Simulation summary

| Compound | Space group | Theory | Atomic volume [Å^3/atom] | measured |
|---|---|---|---|---|
| orthorhombic CuSe₃Br | Pmna, No. 53 | revPBE+D3 | 23.0 | volume 24.80 Å³/atom (diffraction) |